Simulation summary

| Formula | Space group | System | Method | Result | lab value |
|---|---|---|---|---|---|
| tin tetrafluoride | I4/mmm | two-dimensional crystal, number of layers: 3 | PET-MAD-S 1.6+D3(BJ) (machine-learned potential) | cleavage energy 0.51 J m-2 | - |
| CoCu2(0001) surface | P-3m1 | d_slab = 6.3 Å | PBE | mean nearest-neighbour (NN) spacing 2.520 Å; slab thickness d between the centres of the outermost atoms 4.174 Å; shortest interatomic distance 2.520 Å | - |
| YSc2In2N5(100) surface | C2/m | d_slab = 9.4 Å | r2SCAN | surface formation energy 2.40 J m-2 | - |
| Fe3Sn | P63/mmc | - | PBE | net magnetization 1.65 μB per atom | net moment 1.7 μB/atom (at 2 K, by SQUID magnetometry, on a single crystal) |